Calculated properties

CoSc5Se5 (C2/m) by PBEsol => bulk elastic modulus 73 GPa
Fe2VAl (P4/mmm) by r2SCAN => bulk elastic modulus 239 GPa
Ir2Ga (P4/mmm) by r2SCAN => bulk elastic modulus 276 GPa
NdNi4Si (Cmmm) by r2SCAN => bulk elastic modulus 159 GPa
AcThB4C2 (R-3m) by r2SCAN => bulk elastic modulus 153 GPa
Nb2C (Pnma) by r2SCAN => bulk elastic modulus 238 GPa
SrSn2N2 (R-3m) by r²SCAN+rVV10 => bulk elastic modulus 43 GPa
Ga36AsN35 (P3m1) by r2SCAN => bulk elastic modulus 190 GPa
InAs3O9 (P-1) by r2SCAN => bulk elastic modulus 18 GPa
SbC2N2F5 (Cmcm) by r²SCAN+rVV10 => bulk elastic modulus 13 GPa
PbFe7(SO4)8(OH)7·H2O (P1) by r²SCAN+U+rVV10 => bulk elastic modulus 64 GPa
CsZr6C4Bi3 (R-3m) by r2SCAN => bulk elastic modulus 55 GPa
Cd2O(O2) (P2_1/c) by r2SCAN => bulk elastic modulus 125 GPa
Ca9W2O9 (P4/nmm) by r2SCAN => bulk elastic modulus 129 GPa
K2TaNbO6 (P-1) by r2SCAN => bulk elastic modulus 46 GPa
Hf9N8Te8 (R-3m) by r2SCAN => bulk elastic modulus 90 GPa
Rb2LiCeF6 (Fm-3m) by r²SCAN+U => bulk elastic modulus 41 GPa
Al2GeTe2 (P-3m1) by r²SCAN+rVV10 => bulk elastic modulus 29 GPa
BaCoN (Pnma) by r2SCAN => bulk elastic modulus 57 GPa
MnB2 (P6/mmm) by PBEsol => bulk elastic modulus 260 GPa [experimental value: bulk modulus = 169.9 GPa (powder, X-ray diffraction in a diamond anvil cell)]
tau-MnAl (P4/mmm) by r2SCAN => bulk elastic modulus 97 GPa
PmCdF5 (P-1) by r²SCAN+rVV10 => bulk elastic modulus 120 GPa
VS2 (P31m) by r²SCAN+rVV10 => bulk elastic modulus 44 GPa
CaLaCoCuGe2N2 (Pmm2) by r2SCAN => bulk elastic modulus 114 GPa